* Hf6PtC4 [Cmcm]: HSE06 calculated bandgap 0.00 eV
* orthorhombic Ca3Mn2O7 [Cmc21]: HSE06 calculated bandgap 2.71 eV [experimental value: band gap 1.29 eV (polycrystal, 295 K, diffuse reflectance)]
* ErPt2Si2 [P4/nmm]: r2SCAN (remark: 4f levels left out) calculated bandgap 0.00 eV
* InGeTe3 [R-3]: HSE06 calculated bandgap 1.02 eV
* SnV3O8 [P2]: HSE06 calculated bandgap 1.26 eV
* Ti3SnO8 [P2]: HSE06 calculated bandgap 4.06 eV
* zinc blende gallium(III) arsenide [F-43m]: DD-r²SCANH with spin-orbit coupling calculated bandgap 1.24 eV [experimental value: band gap 1.42 eV (296 K, photoluminescence peak)]
* Cs2Li2P2Se6 [P21/c]: r2SCAN calculated bandgap 2.24 eV
* pyrochlore bismuth pyrostannate [Fd-3m]: HSE06+D3 calculated bandgap 3.85 eV [experimental value: Bi2Sn2O7 (phase not stated): optical gap 2.75 eV (Tauc plot, hydrothermal powder, UV-vis diffuse reflectance)]
* Rb5DyO4 [Pbca]: r2SCAN (remark: 4f levels left out) calculated bandgap 2.25 eV
* La4ThBi5 [I4/m]: r²SCAN+rVV10 calculated bandgap 0.00 eV
* MgHgTe2 [I-42d]: HSE06+D3 calculated bandgap 1.77 eV
* NaCuZrSe3 [Pnma]: HSE06 calculated bandgap 1.04 eV [experimental value: optical gap 1.0 eV (at an unstated temperature, by diffuse reflectance, on a powder)]
* RbScO2 [P63/mmc]: DD-r²SCANH with spin-orbit coupling calculated bandgap 6.31 eV
* DyRhGa5 [P4/mmm]: r2SCAN (remark: 4f levels left out) calculated bandgap 0.00 eV
* perovskite cadmium metastannate: DD-RSH-CAM with spin-orbit coupling calculated bandgap 3.54 eV [experimental value: band gap 3.0 eV (powder)]
* CuCdAlTe3 [C2221]: an optimally tuned hybrid with spin-orbit coupling calculated bandgap 2.07 eV
* Sr4Ca11VO16 [I4/mmm]: r²SCAN0 calculated bandgap 4.40 eV
* K3In2Te4 [Pnnm]: r²SCANh calculated bandgap 0.00 eV
* GeSeCl2 [Pnna]: HSE06 calculated bandgap 3.47 eV
* Pr3NbO4I6 [P63/m]: HSE06 (remark: 4f levels left out) calculated bandgap 2.05 eV
* ZnTi5N6 [C2/m]: HSE06 calculated bandgap 0.00 eV
* Li2Mg3Si2 [R3m]: r²SCAN+rVV10 calculated bandgap 0.21 eV
* InSiS3 [P-31m]: optB86b-vdW calculated bandgap 1.14 eV
* PbMgCdO4 [P4122]: HSE06 calculated bandgap 2.08 eV
* NaSmTe2 [R-3m]: HSE06 (remark: 4f levels left out) calculated bandgap 1.78 eV
* KBeAsO4 [I-4]: r2SCAN calculated bandgap 5.21 eV
* CaAlB3O7 [Cmme]: HSE06 calculated bandgap 7.26 eV
* Li2BaSnTe4 [I-42m], start: r²SCAN: GW (G0W0@r²SCAN) calculated bandgap 1.61 eV
* BaMgTe2 [Pnma]: HSE06 calculated bandgap 1.95 eV
* Bi7Zn16AlV8O48 [P1]: r2SCAN calculated bandgap 2.91 eV
* Zn8Ge8Te8SO47 [P1]: PBE0 calculated bandgap 3.48 eV